GGA-PBE predicts that vanadyl difluoride in Fdd2, No. 43 has an atomic volume of 17.2 A^3/atom.

r²SCAN predicts that rhenium(VI) oxide in P6/mmm, No. 191 has an atomic volume of 14.4 A^3/atom. In experiments on ReO3 (Pm-3m), the volume is 13.02 Å³/atom (diffraction).